According to PBEsol, orthorhombic TaAl3 (space group Cmmm) has a theoretical band-gap energy of 0.0 eV. In experiments on TaAl3 (I4/mmm), the band gap is 0 eV (metallic, no gap).
According to HSE06@PBE, Sn3GeO4 (space group C2/m) has a theoretical band-gap energy of 2.5 eV.
At the PBEsol level, hexagonal BSb (space group P6_3mc) shows a theoretical band-gap energy of 0.7 eV.
At the r²SCANh level, monoclinic TiSn3S5Se3 (space group Pm) (remark: doubtful: the step to a band edge, which was taken from another method's bands, may not hold here) shows a theoretical band-gap energy of 0.2 eV.
At the r2SCAN level, tetragonal LuAu2 (space group I4/mmm) shows a theoretical band-gap energy of 0.0 eV.
According to r²SCAN0, pyrochlore La2Ti2O7 (space group Fd-3m) has a theoretical band-gap energy of 5.4 eV. Experiment gives La2Ti2O7 (monoclinic perovskite, P21) a band gap of 3.8 eV.
At the PBE level, rhombohedral SiGe (space group R-3m) shows a theoretical band-gap energy of 0.4 eV. Experimentally, Si0.5Ge0.5 (alloy, amorphous) has an optical gap of 1.45 eV (film, hydrogenated a-Si,Ge:H, about 50 at.% Ge, glow discharge, Tauc plot).
At the LDA level, trigonal ScInN2 (space group P3m1) shows a theoretical band-gap energy of 1.6 eV.
According to GW (G₀W₀@PBEsol), trigonal TiAsCl (space group P3m1) ((0001) in-plane biaxial strain of +1%) has a theoretical band-gap energy of 0.9 eV.
According to HSE06@PBE, tetragonal Sr2ZrHfO6 (space group I4/m) has a theoretical band-gap energy of 5.7 eV.
At the PBEsol level, orthorhombic K2TaNbSe6 (space group Pmm2) shows a theoretical band-gap energy of 0.0 eV.
At the optB88-vdW+U level, Ni3O4 (space group Fd-3m) shows a theoretical band-gap energy of 0.0 eV.
At the GW (G₀W₀@PBEsol) level, TiSiO4 (space group Cmmm) shows a theoretical band-gap energy of 2.9 eV.
At the PBE0 level, orthorhombic CdHg4S5 (space group Imm2) shows a theoretical band-gap energy of 1.2 eV.
According to GW (G₀W₀@PBE), hexagonal NaSnP (space group P6_3mc) ((10-10) in-plane biaxial strain of +1%) has a theoretical band-gap energy of 0.9 eV. Experiment gives unstrained NaSnP (P63mc) a band gap of 0.95 eV (powder, diffuse reflectance).
At the LDA (VWN) level, trigonal TiWS3Se (space group P3m1) shows a theoretical band-gap energy of 0.0 eV.